PBEsol predicts that the (112) B₃Re₄V surface (I4/mcm) has an E_surf of 3.0 J m-2.
G0W0 with spin-orbit coupling predicts that Bi₈Mo₇S₁₄Se₁₂ (R3) has a computed band-gap energy of 0.3 eV.
PBEsol gives Mo₅N₁₅Ti₁₁ (P4mm) a magnetization M of 0.0 Bohr magnetons per atom.
DD-r2SCANH with spin-orbit coupling predicts that SrMgTe2 (P2/m) has a minimum direct energy gap less the fundamental gap with the dielectric-dependent hybrid DD-r²SCANH of 0.00 eV.
r2SCAN gives Co6NbTe4 (P4/mmm) a formation energy from the elements of 0.1 eV/atom.
r2SCAN predicts that Al₈CsLaMg₈N₁₆Sr₂ (I4/m) has a formation energy from the elements of -1.2 eV/atom.
r2SCAN predicts that Pt₄Si₇ (R-3m) has a formation energy from the elements of -0.5 eV/atom.
r2SCAN gives RbS₆Sc₄ (P2/m) a specific surface energy of the easiest face in its most favourable termination of 0.23 J m-2 and a Φ (lowest-energy face, lowest-energy termination) of 0.89 eV.
r2SCAN predicts that GaNb₃Si₅ (C2) has an average volume per atom of 15 Å³/atom.
HSEsol gives Ge₂Na₂O₅ (P2₁/c) a computed band-gap energy of 5.0 eV.
r2SCAN gives N₁₁NaNb₄Sc₂Ti₄ (P-3m1) a bulk modulus B of 246 GPa.
HSE06+D3 gives MoTe₂ (R3m) a formation energy from the elements of -0.3 eV/atom. When MoTe2 (P21/m) is measured, the formation enthalpy is -84 kJ/mol (powder, 298.15 K, quoted from O'Hare and Hope).
r2SCAN predicts that 3R-CS₂Ta₂ (R-3m) has a calculated density of 8.91 g cm⁻³, an atomization energy per atom of 6.91 eV/atom and a DOS at E_F of 0.139 per eV per atom.
r2SCAN+rVV10 gives CuKSe (P6₃/mmc) an average volume per atom of 24 Å³/atom. When it is measured, the volume is 24.06 Å³/atom (diffraction).
r2SCAN gives W4IrC3 (P-6m2) a bulk modulus B of 380 GPa.
r2SCAN predicts that the (111) B₂FeNi surface (Amm2) (slab: large) has a hydrogen adsorption energy calculated with the r²SCAN functional of -0.48 eV, a chlorine adsorption energy calculated with the r²SCAN functional of -0.88 eV and a difference in adsorption energies (H minus Cl) at the r²SCAN level of 0.40 eV.
DD-RSH-CAM with spin-orbit coupling gives AlAsCaCdSi (P3m1) a computed band-gap energy of 0.6 eV.
r2SCAN predicts that LiCo2Al (I4/mmm) has a calculated density of 5.39 g cm⁻³, an energy relative to competing phases of 198 meV atom⁻¹, an atomization energy per atom of 3.73 eV/atom and a DOS at E_F of 0.26 per eV per atom.
HSE06 gives CuGaSnS4 (I-4) a magnetization M of 0.0 Bohr magnetons per atom.
r2SCAN gives the (311) Be₂Mo surface (Fd-3m) a work function of 4.4 eV.
r2SCAN predicts that I₅NaSn₂ (Cmcm) has an elastic shear modulus of 5 GPa and a Young's modulus (Y) of 13 GPa.
r2SCAN gives LuS₈V₆ (P2/c) an average volume per atom of 17 Å³/atom.
r2SCAN predicts that Li2CoN (P-3m1) has a bulk modulus B of 76 GPa.
r2SCAN, against HSE06's band edges gives the point defect Na_{Sr} in HgO₂Sr (R-3m) a dopant acceptor level above the VBM of 0.92 eV and a deepest defect transition level, from the nearer of the VBM and CBM of 0.92 eV.